Simulation summary

AlGa3GeAs2Se (Cm) | HSE06 hybrid DFT | calculated band gap: 1.50 eV
Sc3PtZn2 (P-3m1) | HSE06 hybrid DFT | calculated band gap: 0.00 eV
Co2C (Pnnm), -2.25% biaxial strain in the (001) plane, other dimensions held | HSE06 hybrid DFT | calculated band gap: 0.00 eV
Mg3Te2S (Cc) | r2SCAN meta-GGA | calculated band gap: 2.95 eV
GeSe2 (C222_1) | DFT (PBEsol) | calculated band gap: 1.02 eV [measured: GeSe2 (P21/c): band gap 2.74 eV (at an unstated temperature)]
fergusonite LaNbO4 (C2/c), -1% biaxial strain in the (010) plane | optB86b-vdW | calculated band gap: 3.82 eV [measured: unstrained LaNbO4 (monoclinic fergusonite, C2/c): band gap 4.35 eV (powder, UV-vis diffuse reflectance)]
ordered Zr0.5Hf0.5S1.5Te0.5 (P3m1), -1% (0001) biaxial strain | HSE06 hybrid DFT | calculated band gap: 0.00 eV
Ca2AuNi2 (Immm), in the unit cell of Ca2RhNi2 | HSE06 hybrid DFT | calculated band gap: 0.00 eV